Stillinger-Weber (force field) gives hexagonal ZnSe (remark: without LO-TO splitting) a maximum zone-center phonon frequency (no LO-TO splitting) of 338 cm-1. Experiment gives ZnSe (zinc blende, F-43m) a highest zone-centre phonon of 205 cm⁻¹ (powder, 300 K, Raman scattering).
PET-OMat-S (machine-learned potential) predicts that HgBe3S3Se (P3m1) has a lowest zone-centre optic mode frequency (negative when imaginary) of 32.87 cm-1.
GGA-PBEsol gives BaCaZrNbO6 (F-43m) (on the lattice of BaSrZrNbO6) an electronic DOS in a window of about ±0.2 eV centered on the Fermi energy of 0.208 states/eV per atom.
HSE06@PBE gives a sheet of In3GaTe4 a calculated smallest direct gap of 1.865 eV.
MACE-MPA-0 (machine-learned potential) gives Fe$_{2}$BiAlO$_{6}$ (No. 146) (-0.75% uniaxial strain along [0001]) a cell volume per atom of 11 A^3/atom.
rev-vdW-DF2 gives BiMnO3 (C2/m) a cell volume per atom of 14 A^3/atom.
GGA-PBE gives cubic BAs (-2.4% biaxial strain in the (001) plane, other dimensions held) an energy relative to the unstrained structure of 17.82 meV per atom and an average in-plane normal stress (+ tensile, − compressive) of -8.849 GPa.
GGA-PBE gives ordered Mg$_{0.5}$Cd$_{0.5}$Te (No. 115) a D$_{calc}$ of 4.604 g/cm³, a ⟨d$_{NN}$⟩ of 2.831 Å, a cell length a of 4.650 Å, a length of lattice vector c of 6.537 Å and a shortest distance between cadmium and a neighbouring atom of 2.865 Å.
GGA-PBE predicts that PbSr$_{3}$F$_{8}$ (No. 221) has a lowest zone-centre optic mode frequency (negative when imaginary) of 81.41 cm-1, an average high-frequency dielectric constant of 2.474, an isotropically averaged refractive index n(λ → ∞) of 1.573 and a signed birefringence (n$_{ε}$ − n$_{ω}$) of 0.000.
BLYP predicts that AgSrSH (No. 129) (remark: doubtful: it includes the strain energy of another functional's geometry) has a ΔE$_{f}$ of -0.9 eV atom⁻¹.
PBE+D3(BJ) predicts that SnNbS$_{4}$ (No. 10) has a ΔE$_{f}$ of -0.8 eV atom⁻¹.
PET-OMat-S+D3(BJ) (machine-learned potential) predicts that ordered Sc$_{0.5}$Ga$_{0.5}$N (No. 166) has a cell volume per atom of 10 A^3/atom.
GGA-PBEsol gives Ni$_{2}$Pt$_{2}$GeSi$_{3}$ (No. 6) a ⟨d$_{NN}$⟩ (Pt site, 10-fold coordination) of 2.636 Å.
GGA-PBEsol gives layered hexagonal AlN (started as P63/mmc) a G$_{H}$ of 122.8 GPa, a Hill-averaged Young's modulus of 309.3 GPa, an energy relative to zinc blende of 68.83 meV per atom, a ν$_{VRH}$ of 0.259 and a polycrystalline longitudinal sound velocity of 10.41 km s⁻¹. In the lab, AlN (P63mc) shows a shear modulus of 127 GPa (typical polycrystalline ceramic, density 3.23 g/cm3), a Young's modulus of 310 GPa (ceramic, 99.8% pure), a Poisson's ratio of 0.237 (isotropic average of measured elastic constants) and a longitudinal speed of sound of 10500 m/s (ceramic).
r2SCAN+rVV10 gives ZrSiO$_{4}$ (No. 119) a calculated smallest direct gap of 3.801 eV.
GFN1-xTB (tight binding) gives an isolated sheet of TiS$_{2}$ an average in-plane Young's modulus Y$_{2D}$ of 50.84 N/m.
GGA-PBEsol gives a sheet of PbSn3O4 (+2.4% uniaxial strain along a shortest lattice vector) an energy relative to the unstrained structure of 0.966 meV per atom and a 2D uniaxial stress σ (positive in tension) of 0.442 N/m.
LDA gives ZnCdSn$_{3}$Se$_{5}$ (No. 8) a ΔE$_{f}$ of -0.4 eV atom⁻¹.
PET-OMat-S (machine-learned potential) gives ordered W$_{0.5}$Mo$_{0.5}$N (No. 25) (remark: without LO-TO splitting) a maximum zone-center phonon frequency (no LO-TO splitting) of 587 cm-1.
optB88-vdW gives RuZrN$_{2}$ (No. 166) (-3% uniaxial strain along [11-20]) a calculated smallest direct gap of 0.646 eV.
GGA-PBEsol gives Cu$_{2}$O (No. 166) (+2.4% uniaxial strain along [1-100], other dimensions held) a calculated smallest direct gap of 1.107 eV. When unstrained Cu2O (Pn-3m) is measured, the band gap is 2.2 eV (0 K).
WC gives Sn3SSe5 (R3) an effective mass of electrons of 0.26 m_0.
r²SCAN predicts that SbF$_{3}$ (No. 225) has a ΔE$_{f}$ of -2.1 eV atom⁻¹. Experiment gives SbF3 (orthorhombic, Ama2) a formation enthalpy of -915.5 kJ/mol, or -2.372 eV/atom (298 K).
PET-OMat-S (machine-learned potential) gives ZrPd5 (F-43m) a G$_{H}$ of 59.36 GPa, a Hill-averaged Young's modulus of 158.4 GPa, an elastic constant C$_{11}$ of 227.9 GPa, an elastic constant C$_{12}$ of 124.4 GPa and an elastic constant C$_{44}$ of 65.05 GPa.
GGA-PBE gives Nb$_{4}$HfC$_{5}$ (No. 166) an electronic DOS in a window of about ±0.2 eV centered on the Fermi energy of 0.259 states/eV per atom.
HSE06 predicts that TiZrPb$_{2}$O$_{6}$ (No. 25) has a calculated E$_{gap}$ of 3.7 eV.
LDA gives Se (No. 51) (-1.2% biaxial strain in the (100) plane) (remark: doubtful) a ⟨v$_{F}$⟩ of 11.65 10⁵ m/s.
LDA predicts that MoReO$_{6}$ (No. 99) (+3% uniaxial strain along [100], other dimensions held) has an electronic DOS in a window of about ±0.2 eV centered on the Fermi energy of 0.165 states/eV per atom.
MACE-MPA-0 (machine-learned potential) gives TaZrC$_{2}$ (No. 123) a total-energy difference E − E(ordered R-3m) of 43.53 meV per atom.
GGA-PBE predicts that ScInAlN3 (Imm2) (-1.5% uniaxial strain along [100]) has a longest Sc bond length in the first coordination shell of 2.311 Å and a ⟨ε$_{⊥}$⟩ of 0.342 %.
GGA-PBEsol gives RuNiAl2 (P4/mmm) (-0.8% biaxial strain in the (001) plane) a cell volume per atom of 12 A^3/atom.
GGA-PBEsol gives Co$_{5}$IrTa$_{2}$ (No. 38) a cell volume per atom of 12 A^3/atom.